| compound | symmetry | case | method | result | measured |
|---|---|---|---|---|---|
| NiFe | #166 | - | revTPSS | magnetic moment per atom 1.61 μB per atom | Fe0.5Ni0.5 (alloy, Fm-3m): saturation moment per atom 1.65 μB (magnetisation) |
| Ni3S2 (trinickel disulphide) | #155 | +3.6% (11-20) biaxial strain | PBE | lattice constant c 7.388 angstrom; D_calc 5.690 g/cm³; ⟨dNN⟩ 2.249 angstrom; minimum first-shell distance around Ni 2.242 angstrom; longest Ni bond length in the first coordination shell 2.613 angstrom; ε⊥ (normal to the (11-20) plane) -3.202 % | unstrained Ni3S2 (R32): a = 5.738, c = 7.126 Å (X-ray powder diffraction), density 5.87 g/cm³ |
| Au4NiAgSn6 | #156 | - | PBEsol | average DOS within approximately ±0.4 eV of the Fermi level 0.386 states/eV per atom | - |
| CsRbAg4I6 | Amm2 | +2.4% uniaxial strain along [010] | PBEsol | longest I bond length in the first coordination shell 2.923 angstrom; avg. transverse strain εT -0.826 % | - |
| Bi2O3 (bismuth sesquioxide) | #227 | - | LDA | calculated direct band gap 2.527 eV | Bi2O3 (β, tetragonal, P-421c): band gap 2.58 eV |
| CuGaBr4 | C2/m | -0.5% uniaxial strain along [010] | LDA | strain energy 0.107 meV atom⁻¹; uniaxial stress (tension positive) -0.306 GPa | - |
| Ir2Pd | #139 | -3% [001] uniaxial strain, lateral dimensions fixed | PBE | average DOS within approximately ±0.2 eV of the Fermi level 1.242 states/eV per atom; strain energy 16.38 meV atom⁻¹; uniaxial stress (tension positive) -12.57 GPa | - |
| Al2AsSb | #156 | - | PBE | lowest Γ-point phonon frequency excluding acoustic modes (imaginary reported as negative) 56.63 1/cm | - |